First-principles data

Compound	Symmetry	Case	Theory	Result	measured
α-V2O5	Pmmn	-	DD-RSH-CAM	computed direct band gap 4.732 eV	smallest direct gap = 2.3 eV (powder, diffuse reflectance)
barium silver phosphide BaAgP	P-6m2, No. 187	ε_[0001] = -1.5%, uniaxial	DFT (PBEsol)	volume 25 Å^3/atom	unstrained BaAgP (P63/mmc): volume = 25.76 Å³/atom (diffraction)
Re3S3SeTe2	Cm	-	DFT (r2SCAN)	net magnetic moment μ 0.1 μB/atom	-
K3Ag3Sb2	R-3m	-	DFT (PBEsol)	conduction-band effective mass 0.24 m0	-
Ba2RuZnN	P4/mmm	-	MS0	density of states within about 0.2 eV of the Fermi energy 0.531 states/eV per atom	-
AuAgCl6	R-3	-1% biaxial strain in the (0001) plane	r²SCAN+D3(BJ)-ATM	computed band gap Eg 0.5 eV	-
calcium lanthanum indium nitride CaLa₂InN	P4/mmm, No. 123	-	HISS	volume 26 Å^3/atom	-
tantalum zinc carbide Ta₂ZnC	R-3m, No. 166	-	DFT (PBEsol)	direction-averaged resistivity scaling figure of merit (ρ0λ) 24.56 10⁻¹⁶ Ω m²; ab-plane ρ × λ 25.81 10⁻¹⁶ Ω m²; c-axis resistivity scaling figure of merit (ρ0λ) 22.39 10⁻¹⁶ Ω m²; Hill-averaged Poisson ratio 0.285; longitudinal acoustic velocity (polycrystalline average) 5.020 km/s; polycrystalline transverse sound velocity 2.754 km/s	-